First-principles data

Crystal & Space group & Case & Method & Remark & Volume per atom [Å³ per atom] & measured \\
\hline
hexagonal Cd2MgS3 & P6_3mc, hexagonal & - & PET-OMAD-S+D3(BJ) (machine-learned potential) & - & 23.3 & - \\
monoclinic Ga3N8Nb3 & Pm, monoclinic & biaxial ε∥ = -1%, (100) plane & GGA-PBE & - & 14.2 & - \\
trigonal B2GaN2P & P3m1, trigonal & external pressure of 5 GPa & GGA-PBEsol & - & 9.6 & - \\
orthorhombic NaO6SrTa2 & Cmmm, orthorhombic & biaxial ε∥ = +1%, (001) plane & PET-OMAD-S (machine-learned potential) & doubtful & 12.8 & - \\
1T-HfSe2 & P-3m1, trigonal & external pressure of 2 GPa & PBE+D3(BJ) & - & 23.0 & - \\
rhombohedral Ga2PSb & R3m, rhombohedral & external pressure of 2 GPa & CHGNet 0.3.0 (machine-learned potential) & - & 23.7 & - \\
2H-Au & - & - & RPBE & - & 18.5 & volume = 17.77 Å³/atom (diffraction) \\
tetragonal GeN4Si2Zn & I-4, tetragonal & - & GGA-PBEsol & - & 11.2 & - \\